1. Ca2AsN3 (Cmce, no. 64): r²SCAN shifted to the HSE06 gap threshold energy for direct absorption of 1 per micrometer 4.22 eV, computed excess of the optical onset over the energy gap 0.21 eV, threshold energy for direct absorption of 10 per micrometer 4.83 eV, 589 nm absorption coefficient due to k-conserving transitions 0.00 per μm, theoretical maximum power conversion efficiency of a 0.5 μm thick solar cell from direct absorption 0.0 %
2. BaMgPd2 (Pmmn): DFT-r2SCAN optical dielectric constant (real part, 633 nm) -3.1, ε2 at 633 nm 11
3. AgTiF5 (Immm, no. 71): DFT-r2SCAN valence-band separation Ev1 − Ev2 0.10 eV
4. FeRu4Ir4 (I4/mmm): DFT-r2SCAN unscreened intraband plasma energy 5.10 eV, lowest unscreened intraband plasma energy over electric-field directions 4.86 eV, localized surface plasmon resonance quality factor −ε1/ε2 at 633 nm 0.55, solar absorptance at zero transmittance 23 %, light transmittance τv of a 10 nm layer 8 %, hyperbolic bandwidth 0.00 eV
5. Mg8Zn2Ga (C2/m): DFT-r2SCAN Zn 3d partial density of states at the Fermi level per eV per Zn atom 0.004, Ga 4s partial density of states at the Fermi level per eV per Ga atom 0.053, Ga 4p partial density of states at the Fermi level per eV per Ga atom 0.52
6. (N2H6)2(N2H5)2(P6O18) (P-1, no. 2): r²SCAN+rVV10 average Bader charge of P 3.86 e, average Bader charge of O -1.56 e, average Bader charge of N -0.83 e, average Bader charge of H 0.52 e
7. AgZn4Al5 (C2/m, no. 12): DFT-r2SCAN n(Ag 4d) per atom summed over filled states 9.7, Ag 4d-band center vs. EF (occupied states) -6.00 eV, n(Zn 3d) per atom summed over filled states 9.9, Zn 3d-band center vs. EF (occupied states) -7.97 eV, n(Al 3p) per atom summed over filled states 2.6, Al 3p-band center vs. EF (occupied states) -4.40 eV
8. La4SnAs2Se (P2/m, no. 10): r²SCAN+rVV10 zz component of the Sn electric-field-gradient tensor in its principal axis system 6.62 ×10²¹ V/m², asymmetry parameter η of the Sn EFG tensor 0.19, zz component of the Se electric-field-gradient tensor in its principal axis system -2.52 ×10²¹ V/m², asymmetry parameter η of the Se EFG tensor 0.24
9. Rb2CuCl4 (P4/mmm, no. 123): r²SCAN+rVV10 average volume per atom 32 Å³/atom [measured: Rb2CuCl4 (Cmce): volume 28.70 Å³/atom (diffraction)]
10. Sc2Rh3Si5 (Ibam, no. 72): DFT-r2SCAN zz component of the Sc electric-field-gradient tensor in its principal axis system 1.25 ×10²¹ V/m², asymmetry parameter η of the Sc EFG tensor 0.05, absolute value of eQV_zz/h at the scandium nucleus 6.67 MHz, frequency of the uppermost Sc NQR line 1.43 MHz
11. SrPd2P (Pnma, no. 62): DFT-r2SCAN zz component of the Sr electric-field-gradient tensor in its principal axis system 5.35 ×10²¹ V/m², asymmetry parameter η of the Sr EFG tensor 0.48, absolute value of eQV_zz/h at the strontium nucleus 39.4 MHz, frequency of the uppermost Sr NQR line 6.45 MHz, zz component of the P electric-field-gradient tensor in its principal axis system -3.76 ×10²¹ V/m², asymmetry parameter η of the P EFG tensor 0.94
12. Ba2Rh4InSn3 (P-4m2, no. 115): DFT-r2SCAN density of electronic states at εF 0.55 per eV per atom
13. Eu(H2SO4)2(HSO4)2 (P-1, no. 2): r²SCAN+rVV10 H–O nearest-neighbor distance 0.99 Å, S–O nearest-neighbor distance 1.44 Å, Eu–O nearest-neighbor distance 2.46 Å
14. Ba2PdZn4Ga3 (P-4m2, no. 115): DFT-r2SCAN ε2^inter(0.5 eV) 76, ε2^inter(0.75 eV) 42, ε2^inter(1 eV) 28, ε2^inter(1.25 eV) 24, ε2^inter(1.5 eV) 22, ε2^inter(2 eV) 17
15. NH4La(SO4)2 (P21/m, no. 11): DFT-r2SCAN ρ 3.26 g/cm^3
16. La5P4O (I4, no. 79): r²SCAN+rVV10 product of resistivity and electron mean free path along the least favourable axis 46.5 ×10⁻¹⁶ Ω m²
17. Li2SiF6 (P42/mnm, no. 136): DFT-r2SCAN E_f -3.4 eV/atom [measured: Li2SiF6 (P321): formation enthalpy -688.1 kcal/mol (298 K)]
18. TiMnB (P-62m, no. 189): DFT-r2SCAN product of resistivity and electron mean free path along the least favourable axis 47.7 ×10⁻¹⁶ Ω m², degree of spin polarization of the current 52 %
19. Ir3Bi2S2 (C2/m, no. 12), recoil-free γ-ray resonance absorption by iridium-193: DFT-r2SCAN mean isomer shift δ with respect to metallic iridium -0.89 mm/s
20. KTcF8 (P4/nmm, no. 129): DFT-r2SCAN n(K 3p) per atom summed over filled states 6.0, barycentre of the filled part of the K 3p band referenced to the valence band edge Ev -9.30 eV, n(Tc 4d) per atom summed over filled states 3.8, barycentre of the filled part of the Tc 4d band referenced to the valence band edge Ev -5.43 eV, n(F 2p) per atom summed over filled states 5.4, barycentre of the filled part of the F 2p band referenced to the valence band edge Ev -2.14 eV
21. La5In4Ga (P4/mmm): DFT-r2SCAN product of resistivity and electron mean free path along the least favourable axis 44.8 ×10⁻¹⁶ Ω m²
22. Nb2Cu3Zn (P63/mmc, no. 194): DFT-r2SCAN shear modulus of elasticity 79.0 GPa, Young's modulus of elasticity 206 GPa, lateral contraction ratio ν 0.30, ρ 8.79 g/cm^3, modulus of hydrostatic compression 173 GPa, elastic anisotropy (universal index) 0.01
23. Os2AsP3 (Pm, no. 6): DFT-HSE06 computed min. direct gap 1.71 eV, computed electronic band gap Eg with SOC included 1.15 eV, computed minimum direct band gap with spin-orbit coupling 1.59 eV
24. SrCaZnSb2 (Cmc21, no. 36): r²SCAN+rVV10 effective mass of holes in the c direction 0.15 m_e, hole effective mass along b 0.79 m_e, hole effective mass along [100] 0.80 m_e